HgTe (P6₃mc, hexagonal)
functional: GGA-PBEsol
mass density: 7.867 g cm⁻³
average nearest-neighbor distance: 2.820 Å
a: 4.606 Å
lattice parameter c: 15.08 Å
average distance from the Hg site to its 4 nearest neighbors: 2.823 Å
measured: HgTe (zincblende, F-43m): density 8.21 g/cm³

CrVLu₂O₆ (P4/mmm, tetragonal)
functional: GGA-PBE
mass density: 8.309 g cm⁻³
average nearest-neighbor distance: 2.043 Å
a: 3.780 Å
lattice parameter c: 7.678 Å
average distance from the Lu site to its 12 nearest neighbors: 2.687 Å

WTa5 (P2/m)
functional: GGA-PBEsol
mass density: 17.44 g cm⁻³
average nearest-neighbor distance: 2.798 Å
a: 2.825 Å
lattice constant b: 4.597 Å
lattice parameter c: 7.982 Å
∠(a, c) of the conventional cell: 90.11 deg

CsRbAg2F6 (P4/mmm), P4/mmm order with 33% unlike pairs
functional: r²SCAN
remark: doubtful: the cells may differ in a second way, such as a distortion that only some of them made, so their differences needn't come from the stated change
mass density: 5.407 g cm⁻³
average nearest-neighbor distance: 2.363 Å

YP₂ (P6/mmm, hexagonal)
functional: GGA-PBEsol
mass density: 4.623 g cm⁻³
average nearest-neighbor distance: 2.587 Å
a: 4.114 Å
lattice parameter c: 3.697 Å
average distance from the P site to its 3 nearest neighbors: 2.375 Å

SnGe₃Se₄ (Cc, monoclinic)
functional: rev-vdW-DF2
mass density: 5.526 g cm⁻³
average nearest-neighbor distance: 2.614 Å
a: 7.916 Å
lattice constant b: 22.27 Å
lattice parameter c: 5.954 Å
∠(a, c) of the conventional cell: 131.7 deg

cubic ZrPbO₃
functional: GGA-PBE
mass density: 7.835 g cm⁻³
average nearest-neighbor distance: 2.267 Å
a: 4.187 Å
shortest distance between lead and a neighbouring atom: 2.961 Å
measured: density 7.9826 g/cm³ (cubic perovskite, 520 K, X-ray density from lattice constant), a = 4.15 Å (cubic, 573 K)

HfSi₄C₅ (R3m, rhombohedral)
functional: GGA-PBE
mass density: 5.048 g cm⁻³
average nearest-neighbor distance: 1.925 Å
a: 3.172 Å
lattice parameter c: 39.75 Å
average distance from the Hf site to its 4 nearest neighbors: 2.116 Å

InCuS₂ (P3m1, trigonal)
functional: GGA-PBE
mass density: 4.582 g cm⁻³
average nearest-neighbor distance: 2.377 Å
a: 3.948 Å
lattice parameter c: 6.512 Å
shortest distance between copper and a neighbouring atom: 2.329 Å
measured: InCuS2 (chalcopyrite, I-42d): density 4.75 g/cm³

Pb3ZrTi2O9 (P-3m1)
functional: GGA-PBE
mass density: 7.895 g cm⁻³
average nearest-neighbor distance: 2.109 Å
a: 5.711 Å
lattice parameter c: 7.093 Å
average distance from the Zr site to its 6 nearest neighbors: 2.100 Å

C49 HfSi₂ (Cmcm, orthorhombic)
functional: GGA-PBEsol
mass density: 8.187 g cm⁻³
average nearest-neighbor distance: 2.553 Å
a: 3.650 Å
lattice constant b: 14.35 Å
lattice parameter c: 3.636 Å
shortest distance between hafnium and a neighbouring atom: 2.672 Å
measured: density 8.02 g/cm³, a = 3.672, b = 14.57, c = 3.641 Å (diffraction, on the paper's own axes)

FeCa₂I₆ (Fm-3m, cubic)
functional: LDA
mass density: 5.425 g cm⁻³
average nearest-neighbor distance: 2.766 Å
a: 10.32 Å
average distance from the Ca site to its 12 nearest neighbors: 3.649 Å